First-principles data

Within PET-OMat-S (machine-learned potential), tripotassium phosphide (K3P) (space group P63/mmc, hexagonal) is found to have a volume of 36.3 Å³ per atom. Within GGA-PBE, a neutral nickel-on-cobalt antisite defect in CoNiSi4 (space group P4/mmm, tetragonal) (24-atom cell) is found to have a density of states within about 0.4 eV of the Fermi level of 0.172 states/eV per atom. Within BLYP, FePtNi2 (space group Imma) is found to have a density of states within about 0.2 eV of the Fermi level of 0.813 states/eV per atom, a spin polarisation near the Fermi level of -61.53 % and a largest spin moment on one atom of 2.982 μB. Within AM05, the (11-20) surface of HgZnS2 (space group P3m1) (7.9 Å film) (remark: doubtful: it includes the strain energy of another functional's geometry) is found to have a surface energy of 0.24 J/m². Within PET-OMat-S+D3(BJ) (machine-learned potential), BiSb5Se3Te6 (space group Cm, monoclinic) is found to have a lowest optical phonon at the zone centre (negative if imaginary) of 40.54 cm⁻¹. A neutral aluminum-site vacancy in cubic aluminium antimonide (32-atom cell) was studied in HSEsol (remark: doubtful: the moment doesn't fit the electron count, so bands are partly filled on this k-mesh), where its calculated widest gap near the Fermi level equals 1.289 eV, its calculated gap between filled and empty levels equals 0.000 eV, its net spin moment of the cell equals 0.718 μB and its largest spin moment on one atom equals 0.040 μB. As measured, undoped AlSb (sphalerite, F-43m) has a band gap of 1.58 eV (300 K, indirect). Within LAK, FeCoPtNi (space group Pmmm, orthorhombic) is found to have a density of states within about 0.4 eV of the Fermi level of 0.483 states/eV per atom, a spin polarisation near the Fermi level of -49.15 % and a largest spin moment on one atom of 3.210 μB. InGaSSe (space group R3m) was studied in PET-OMAD-S (machine-learned potential) (remark: doubtful: it includes the strain energy of another functional's geometry), where its formation energy equals -0.50 eV per atom. Within GGA-PBE, niobium monophosphide (NbP) (space group Fdd2, orthorhombic) is found to have a calculated band gap of 0.00 eV. Experimentally, NbP (non-centrosymmetric tetragonal, I41md) has a band gap of 0 eV (metallic, no gap). a (100)-oriented magnesium metasilicate perovskite surface (7.4 Å film) was studied in rigid-ion Morse (force field), where its surface energy equals 1.85 J/m². a (110)-oriented Fe3Co2Ni surface (space group P4/mmm, tetragonal) (4.1 Å film) was studied in GGA-PBEsol (remark: doubtful), where its spin polarisation near the Fermi level equals -50.99 %. a (100)-oriented ordered In0.2Ga0.4Al0.4Sb surface (space group Imm2, orthorhombic) (8.9 Å film) was studied in GGA-PBE, where its surface energy equals 0.46 J/m². A thin film exposing the (110) face of calcium monotelluride (CaTe) (about 9 Å thick, with Zn for the outermost Ca) was studied in GGA-PBE (remark: doubtful: the gap is so narrow that the bands may be crossed or inverted), where its calculated smallest direct gap equals 0.329 eV. a (100)-oriented Zn3SSe2 surface (space group Cmc21, orthorhombic) (5.9 Å film) was studied in GGA-PBEsol, where its surface energy equals 0.42 J/m². Mg3ZnCd2Te6 (space group P31m) was studied in PET-OMat-S (machine-learned potential), where its shear modulus (Hill average) equals 13.62 GPa, its Young's modulus (Hill average) equals 36.21 GPa, its highest zone-centre vibration of the computed cell equals 243.3 cm⁻¹, its energy of mixing from MgZnTe2 and MgCdTe2 in the P3m1 structure equals -3.097 meV/atom, its Poisson's ratio (Hill average) equals 0.329 and its longitudinal speed of sound in a polycrystal equals 3.425 km/s. Within PBE0, niobium(IV) bromide (NbBr4) (space group C2/m, monoclinic) is found to have a calculated widest gap near the Fermi level of 2.530 eV and a calculated gap between filled and empty levels of 2.530 eV. Within HSE06@PBE, a (11-20)-oriented ordered Cd0.5Zn0.5Se0.5Te0.5 surface (space group P3m1, trigonal) (4.3 Å film) is found to have a calculated smallest direct gap of 3.216 eV. Within HSE06@PBE, the (11-20) surface of SnSiC2 (space group P3m1) (8.4 Å film) is found to have a calculated smallest direct gap of 1.012 eV. TiSiC2 (space group P3m1) was studied in GLLB-SC, where its calculated smallest direct gap equals 1.912 eV. Within PET-OMat-S (machine-learned potential), ordered W0.4Mo0.6 (space group C2/m, monoclinic) is found to have a volume of 15.9 Å³ per atom. a (110)-oriented rock-salt nickel monohydride surface (3.9 Å film) was studied in r²SCAN, where its distance between the film's outermost nuclei equals 2.398 Å and its shortest distance between two atoms equals 1.767 Å. Within r2SCAN+D3(BJ), a neutral C interstitial in Ba (space group Im-3m) (32-atom cell) is found to have a density of states within about 0.4 eV of the Fermi level of 1.337 states/eV per atom. Within rigid-ion Morse (force field), ordered Zr0.5Ti0.5O2 (space group I41/a, tetragonal) is found to have a volume of 11.0 Å³ per atom. Within GGA-PBE, a (10-10)-oriented Al5InN6 surface (space group P31m, trigonal) (4.8 Å film) is found to have an electron affinity of 3.92 eV.